Simulation summary

At the DFT-PBE level, the (110) surface of Mg₂PtAg (space group P4/mmm) (8.8 Å film) (remark: doubtful: it includes the strain energy of another functional's geometry) shows a surface energy of 1.1 J/m2.
At the DFT (r2SCAN) level, the (11-20) surface of MgCdAsCl (space group P3m1) (6.6 Å film) shows a mean NN distance of 2.488 Å, a geometric slab thickness excluding atomic radii of 4.936 Å and a min. internuclear distance of 2.450 Å.
According to DFT-PBEsol, Co₃Au (space group Pm-3m) has an E_f of 0.2 eV per atom.
According to RPBE, the (100) surface of In₃Ga₂P₃As₂ (space group Imm2) (6.2 Å film) has a calculated direct band gap of 0.895 eV.
At the DFT (LDA) level, a sheet of Ta2SnSe6 (space group C2/m) (1 layer) shows an electron work function of 5.6 eV.
According to PBE0, PbHg₂SeTe₂ (space group Cm) has a calculated electronic band gap of 1.7 eV.
According to DFT (LDA), a freestanding sheet of HfGeSe₃S (remark: doubtful: it includes the strain energy of another functional's geometry) has an enthalpy of mixing from the two-dimensional end members Ge₂Se₃S and Hf₂Se₃S of the same structure type of 72.36 meV atom⁻¹.
According to WC, antifluorite Mg₂Ge (space group Fm-3m) has an average volume per atom of 22 Å³ per atom.
According to DFT-PBEsol, the (010) surface of marcasite-type CrSb₂ (10.1 Å film) has a surface energy of 1.0 J/m2.
At the HSE06@PBE level, a sheet of InB2N3 (space group R-3c) (2 layers) shows a calculated direct band gap of 3.633 eV.
According to HSE06@PBE, InGa₂P₃ (space group Imm2) has a calculated electronic band gap of 2.1 eV.
According to SevenNet-0 (machine-learned potential), NaLi3Ta4O12 (space group R32) has a shear modulus (VRH average) of 81.37 GPa, an E_VRH of 201.4 GPa, a maximum phonon frequency at Γ (simulation cell) of 891.7 cm⁻¹, a νH of 0.238, a polycrystalline longitudinal sound velocity of 5.779 km/s and a polycrystalline shear wave velocity of 3.390 km/s.
According to DFT-PBE, the (001) surface of MoP₄ (space group C2/c) (5.5 Å film) has a calculated electronic band gap of 0.0 eV.
At the DFT-PBEsol level, the (101) surface of CuO (space group P4₂/mmc) (7.6 Å film) shows a surface energy of 0.7 J/m2.
At the DFT-PBE level, GaAlNAs (space group P3m1) shows a D(E) averaged from about 0.4 eV below to about 0.4 eV above EF of 0.143 states/eV per atom.
At the DFT (LDA) level, a sheet of alpha-TiNI (space group Pmmn) (3 layers) (remark: doubtful: the k-mesh, or the interpolation on it, may be too coarse) shows an electron work function of 5.6 eV.
At the optB88-vdW level, Ti₂NbRu₃ (space group Cmmm) (remark: doubtful) shows a D(E) averaged from about 0.4 eV below to about 0.4 eV above EF of 0.641 states/eV per atom.
According to DFT (LDA), SnPbGe₂Se₄ (space group Pm) has a calculated max. energy gap near EF of 0.495 eV and a calculated energy of the lowest unoccupied state relative to the highest occupied state of 0.495 eV.
At the DFT-PBE level, tetragonal SrTiO3 (space group I4/mcm) shows a calculated electronic band gap of 2.0 eV. Measurements on it find a band gap of 3.26 eV (perovskite, single crystal, 3 K, optical absorption).
At the DFT-PBEsol level, ZrC (space group Immm) shows a D(E) averaged from about 0.4 eV below to about 0.4 eV above EF of 0.164 states/eV per atom, a direction-averaged Drude plasma frequency of 3.181 eV and an orientationally averaged ρλ figure of merit of 30.78 10⁻¹⁶ Ω m².
At the WC level, the (110) surface of L10 NiZn (space group P4/mmm) (7.7 Å film) (remark: doubtful: it includes the strain energy of another functional's geometry) shows a surface energy of 1.9 J/m2.
At the DFT (LDA) level, Cs2CdHgCl6 (space group Fm-3m) shows a maximum phonon frequency at Γ (simulation cell) of 308.1 cm⁻¹.
At the DFT (r2SCAN) level, Se substituting for N (next to 2 Ru and 4 V) in VRuN (space group I-4m2) (1 in 10) shows a unit-cell parameter a of 4.096 Å, a unit-cell edge length c of 8.128 Å, an average distance from the impurity site to the 6 nearest atoms of 2.389 Å and a volumetric strain based on volume per atom of 4.850 %.
At the DFT-PBE level, the (100) surface of FePtPd2Ni2 (space group C2) (4.3 Å film) shows a net magnetization of 0.9 μB per atom.